[GW (G0W0@PBE)] RbNaH2 [P4/mmm]: theoretical minimum direct band gap = 4.286 eV
[PBE] fcc nickel: cell volume per atom = 10.9 A^3/atom; vs observed: volume 10.94 Å³/atom (diffraction)
[r2SCAN] Ca2SnPI3 [P4/mmm]: calculated density = 4.232 g/cc, average nearest-neighbour interatomic distance = 3.095 Å, cell parameter a = 6.224 Å, unit-cell parameter c = 6.183 Å, average of the 4 shortest interatomic distances from the I site = 3.105 Å
[WC] VRuS4 [P2_1/c], at 5 GPa: net magnetization = 0.49 μB/atom
[CHGNet 0.3.0 (machine-learned potential)] Ti3O [P312], +2% biaxial strain in the (0001) plane: cell volume per atom = 13.9 A^3/atom; vs observed: unstrained Ti3O (P-31c): volume 13.72 Å³/atom (diffraction)
[PBEsol] α-quartz silica: bulk modulus = 39 GPa; vs observed: bulk modulus 36.6 GPa (quartz)
[PBEsol] GeSi3O8 [Pmmm], +2.4% biaxial strain in the (001) plane: CBM effective mass = 0.37 mₑ
[SevenNet-0+D3(BJ) (machine-learned potential)] NaFeO2 [C2/m], +0.5% biaxial strain in the (100) plane: strain energy per atom = 0.345 meV/atom, mean in-plane stress σ∥ (positive = tensile) = 1.023 GPa
[PBEsol] Mn2Co3Ni3 [P-4m2]: density of states within about 0.2 eV of the Fermi energy = 1.439 states/eV per atom, spin polarization near the Fermi level = 20.44 %, maximum site-projected spin moment = 2.718 μB
[rev-vdW-DF2] In3Ga5Se6S2 [P3m1]: CBM effective mass = 0.10 mₑ
[PET-OMat-S (machine-learned potential)] chalcopyrite zinc silicon arsenide, -2% biaxial strain in the (001) plane: cell volume per atom = 21.7 A^3/atom
[PBE] CoNiSn4 [P4/nmm]: ΔEf = -0.12 eV atom⁻¹
[PBEsol] isoferroplatinum (Pt3Fe): lowest optical phonon frequency at Γ (imaginary shown as negative) = 109.6 1/cm
[PBE] orthorhombic NiGe [Pnma], at 9 GPa: density of states within about 0.2 eV of the Fermi energy = 0.264 states/eV per atom
[PBE] CoNi4Si10 [I4/mmm]: cell volume per atom = 13.3 A^3/atom
[r2SCAN] In2AlAsSb2 [P3m1], +3% biaxial strain in the (0001) plane, other dimensions held (remark: doubtful: the gap is so narrow that the bands may be crossed or inverted): theoretical E_gap = 0.02 eV
[HSE06] WMoS4 [P-6m2]: theoretical E_gap = 1.36 eV; vs observed: WMoS4 (alloy, P63/mmc): band gap 1.4 eV (photoluminescence at ambient conditions)
[HSE06] TiVO4 [Pmc2_1]: maximum site-projected spin moment = 0.772 μB
[SevenNet-l3i5+D3(BJ) (machine-learned potential)] SnC3O8 [C2] (remark: without LO-TO splitting): highest-frequency Γ mode without LO–TO splitting = 1205 1/cm
[PBEsol] β-molybdenum disilicide (remark: doubtful: the gap is so narrow that the bands may be crossed or inverted): theoretical E_gap = 0.03 eV
[PBE+D3(BJ)] WMo3S3Se5 [P3m1], -1.5% biaxial strain in the (0001) plane: theoretical minimum direct band gap = 1.436 eV
[LDA] Ga5BAsSb5 [Pmm2]: ΔEf = 0.01 eV atom⁻¹
[Stillinger-Weber (force field)] Zn2SeTe [P3m1], +1% biaxial strain in the (0001) plane: lowest optical phonon frequency at Γ (imaginary shown as negative) = 76.15 1/cm
[PBE+D3(BJ)] Mo3SnS4Se4 [Pmm2], -1.5% biaxial strain in the (010) plane: density of states within about 0.4 eV of the Fermi energy = 0.242 states/eV per atom, mean in-plane stress σ∥ (positive = tensile) = -2.544 GPa
[PBEsol] Al2NP [R3m], +3% biaxial strain in the (0001) plane: strain energy per atom = 16.49 meV/atom, mean in-plane stress σ∥ (positive = tensile) = 6.002 GPa
[PET-OMat-S (machine-learned potential)] ScTaB2 [Pmn2_1]: cell volume per atom = 12.1 A^3/atom
[PET-OMat-S (machine-learned potential)] FeCoB2 [Amm2]: ΔEf = -0.36 eV atom⁻¹
[PBEsol] La2Ru6InSi3 [Pmm2]: longest La bond length in the first coordination shell = 3.791 Å
[r2SCAN] ZnCdW2O8 [P2], -1.6% uniaxial strain along [100]: cell parameter a = 4.777 Å, unit cell dimension b = 5.894 Å, unit-cell parameter c = 5.038 Å, calculated density = 7.884 g/cc, average nearest-neighbour interatomic distance = 1.891 Å, shortest W–neighbor distance in the first coordination shell = 1.791 Å
[LDA] VSnSe4 [P-3m1], -3.6% biaxial strain in the (0001) plane (remark: doubtful: the average over energy may be far from the value at the Fermi level itself, and can even change the other way): density of states within about 0.2 eV of the Fermi energy = 0.441 states/eV per atom
[PBE+D3(BJ)] CdZnO2 [Cm], +1.12% shear strain between [010] and [100] (remark: doubtful: the gap is so narrow that the bands may be crossed or inverted): theoretical minimum direct band gap = 0.080 eV
[SevenNet-l3i5 (machine-learned potential)] Sr2ScReO6 [Fm-3m], +2.25% biaxial strain in the (001) plane, other dimensions held: strain energy per atom = 14.44 meV/atom, mean in-plane stress σ∥ (positive = tensile) = 7.316 GPa